Task: estimate the G0W0+BSE result for tetragonal CaTiO3 in I4/mcm, tetragonal (+2.4% uniaxial strain along [100]).
Answer: binding energy of the lowest direct exciton 0.481 eV and refractive index at 589 nm with excitons 2.444
Experimentally, unstrained CaTiO3 (perovskite, optically isometric) has a refractive index of 2.38 (at 589 nm, stabilised by a few per cent calcium aluminate in solid solution).

Task: estimate the HSE06+BSE result for Mg2Ta2O7 in C2/m, monoclinic (-0.5% uniaxial strain along [100]).
Answer: binding energy of the lowest direct exciton 1.168 eV, energy of the lowest bright exciton 4.404 eV, onset of strong absorption (10 per μm) 4.540 eV, reflectance at 589 nm 10.80 % and refractive index at 589 nm 1.979

Q: What does HSE06+BSE give for C2H9N4O4P in Cc?
A: The binding energy of the lowest direct exciton is 2.760 eV, the energy of the lowest bright exciton is 5.030 eV and the refractive index at 589 nm with excitons is 1.701.

Task: estimate the HSE06+BSE result for Al4SiO8 in C2/m, monoclinic (-1.2% biaxial strain in the (001) plane).
Answer: binding energy of the lowest direct exciton 0.666 eV and refractive index at 589 nm with excitons 1.735
Measurements on unstrained Al4SiO8 (2:1 mullite, Pbam) find a refractive index of 1.66 (approximate average index).

Q: What does HSE06+BSE give for wolframite InTaO4 (+1% biaxial strain in the (001) plane, other dimensions held)?
A: The binding energy of the lowest direct exciton is 0.535 eV, the energy of the lowest bright exciton is 4.892 eV and the refractive index at 589 nm with excitons is 2.244.

Task: estimate the HSE06+BSE result for theta-Al2O3 (+1.2% uniaxial strain along [100]).
Answer: binding energy of the lowest direct exciton 0.552 eV, energy of the lowest bright exciton 6.257 eV and refractive index at 589 nm with excitons 1.773
Experiment gives unstrained Al2O3 (R-3c) an exciton binding of 0.13 eV (from a model of the critical points, by vacuum ultraviolet spectroscopy). Experiment gives unstrained Al2O3 (sapphire, R-3c) a refractive index of 1.769 (at 589.3 nm, 293 K).

Task: estimate the HSE06+BSE result for C6H12N2O8 in P-1, triclinic (at 6 GPa).
Answer: binding energy of the lowest direct exciton 2.997 eV

Q: What does HSE06+BSE give for CH4N2Te in Pnma?
A: The binding energy of the lowest direct exciton is 1.177 eV and the energy of the lowest bright exciton is 2.582 eV.

Q: What does HSE06+BSE give for SrPbW2O8 in I-4, tetragonal (on the lattice of BaSrW2O8)?
A: The binding energy of the lowest direct exciton is 1.177 eV, the energy of the lowest bright exciton is 4.251 eV and the refractive index at 589 nm with excitons is 2.160.

Q: What does HSE06+BSE give for LaHAt2 in R3m (on the lattice of LaFAt2) (remark: doubtful)?
A: The binding energy of the lowest direct exciton is 0.442 eV and the refractive index at 589 nm with excitons is 2.539.

Q: What does G0W0+BSE give for CSe2 in P42/mnm (at 0.5 GPa, started as P42/mnm)?
A: The binding energy of the lowest direct exciton is 1.620 eV and the energy of the lowest bright exciton is 2.737 eV.

Task: estimate the HSE06+BSE result for POF in P21 (+3.6% uniaxial strain along [001]).
Answer: binding energy of the lowest direct exciton 1.668 eV, energy of the lowest bright exciton 4.032 eV and refractive index at 589 nm with excitons 1.792

Task: estimate the HSE06+BSE result for RbLiMoO4 in P31c, trigonal (-0.5% biaxial strain in the (0001) plane).
Answer: binding energy of the lowest direct exciton 3.176 eV, energy of the lowest bright exciton 4.210 eV and refractive index at 589 nm with excitons 1.723

Task: estimate the G0W0+BSE result for Y2SeO6 in I-42m (on the lattice of Y2SO6).
Answer: binding energy of the lowest direct exciton 1.436 eV and refractive index at 589 nm with excitons 1.889

Task: estimate the HSE06+BSE result for Na2AgPS4 in I-4, tetragonal (on the lattice of Na2AgAsS4).
Answer: binding energy of the lowest direct exciton 0.436 eV

Task: estimate the G0W0+BSE result for CH3SiNO in Pnma (at 4 GPa).
Answer: binding energy of the lowest direct exciton 1.778 eV, energy of the lowest bright exciton 7.238 eV and refractive index at 589 nm with excitons 1.713

Task: estimate the HSE06+BSE result for cubic ZnO2 (+3% uniaxial strain along [111], other dimensions held).
Answer: binding energy of the lowest direct exciton 1.037 eV, energy of the lowest bright exciton 3.421 eV and refractive index at 589 nm with excitons 1.925

Task: estimate the HSE06+BSE result for C2H8N2 in P21/c, monoclinic (at 4 GPa).
Answer: binding energy of the lowest direct exciton 0.699 eV, energy of the lowest bright exciton 5.537 eV and refractive index at 589 nm with excitons 1.754

Q: What does HSE06+BSE give for AgTaO3 in C2/m, monoclinic?
A: The binding energy of the lowest direct exciton is 0.592 eV, the reflectance at 589 nm is 14.86 % and the refractive index at 589 nm is 2.255.

Task: estimate the G0W0+BSE result for SrTi3O7 in P21/m, monoclinic (+2% uniaxial strain along [100]).
Answer: binding energy of the lowest direct exciton 0.644 eV and refractive index at 589 nm with excitons 2.176

Task: estimate the HSE06+BSE result for Rb2TlBr3 in Immm, orthorhombic.
Answer: binding energy of the lowest direct exciton 1.014 eV, energy of the lowest bright exciton 3.595 eV and refractive index at 589 nm with excitons 2.096

Task: estimate the HSE06+BSE result for C4Cl6 in C2/m, monoclinic.
Answer: binding energy of the lowest direct exciton 2.364 eV, energy of the lowest bright exciton 4.071 eV and refractive index at 589 nm with excitons 1.742

Q: What does HSE06+BSE give for SiO2 in Ama2 (at 8 GPa)?
A: The binding energy of the lowest direct exciton is 1.230 eV and the refractive index at 589 nm with excitons is 1.603.
As measured, SiO2 (quartz, P3121) at ambient pressure has a refractive index of 1.544 (at 589 nm, birefringent). As measured, SiO2 (α-quartz, P3121) at ambient pressure has an exciton binding energy of 0.6 eV (single crystal, approximate, absorption edge minus first exciton peak).

Q: What does HSE06+BSE give for fluorite CaF2 (-1% uniaxial strain along [111])?
A: The binding energy of the lowest direct exciton is 1.322 eV, the energy of the lowest bright exciton is 8.290 eV and the refractive index at 589 nm with excitons is 1.571.
When unstrained CaF2 (Fm-3m) is measured, the exciton binding energy is 1 eV (single crystal, from exciton peak to conduction band bottom, spectra accuracy about 0.6 eV, X-ray emission/quantum yield spectra) and the refractive index is 1.41 (3-5 um infrared band).

Task: estimate the G0W0+BSE result for Sr2Zr3O8 in C2/m, monoclinic.
Answer: binding energy of the lowest direct exciton 1.069 eV, energy of the lowest bright exciton 5.055 eV and refractive index at 589 nm with excitons 1.947

Task: estimate the G0W0+BSE result for TlGaF6 in R-3, rhombohedral.
Answer: binding energy of the lowest direct exciton 0.999 eV, energy of the lowest bright exciton 5.247 eV and refractive index at 589 nm with excitons 1.636

Q: What does HSE06+BSE give for K2LiGaF6 in Fm-3m?
A: The binding energy of the lowest direct exciton is 2.210 eV, the energy of the lowest bright exciton is 7.189 eV and the refractive index at 589 nm with excitons is 1.515.

Task: estimate the HSE06+BSE result for C4H5F3O3 in P-1, triclinic (at 1.5 GPa).
Answer: binding energy of the lowest direct exciton 4.023 eV and refractive index at 589 nm with excitons 1.589

Task: estimate the HSE06+BSE result for C8H10N2O6 in P1, triclinic (+2.4% uniaxial strain along [100]).
Answer: binding energy of the lowest direct exciton 2.432 eV

Task: estimate the HSE06+BSE result for C6H8Tl2O4 in P-1, triclinic.
Answer: binding energy of the lowest direct exciton 1.331 eV, energy of the lowest bright exciton 3.179 eV and refractive index at 589 nm with excitons 2.135

Q: What does G0W0+BSE give for hexagonal LiO in P63/mmc (-3% biaxial strain in the (10-10) plane)?
A: The binding energy of the lowest direct exciton is 2.552 eV and the refractive index at 589 nm with excitons is 1.617.

Q: What does HSE06+BSE give for C14H14N4O6 in P-1, triclinic (at 1 GPa)?
A: The binding energy of the lowest direct exciton is 1.506 eV.